Measurements on Ga1.5Al0.5O3 (alloy, monoclinic beta, C2/m) find a band gap of 5.15 eV (film, XPS energy loss onset).
Q: What does rSCAN give for ordered Ga₁.₅Al₀.₅O₃ [Cm, no. 8] (ε_[001] = +2%, uniaxial)?
A: The theoretical smallest direct gap is 3.389 eV.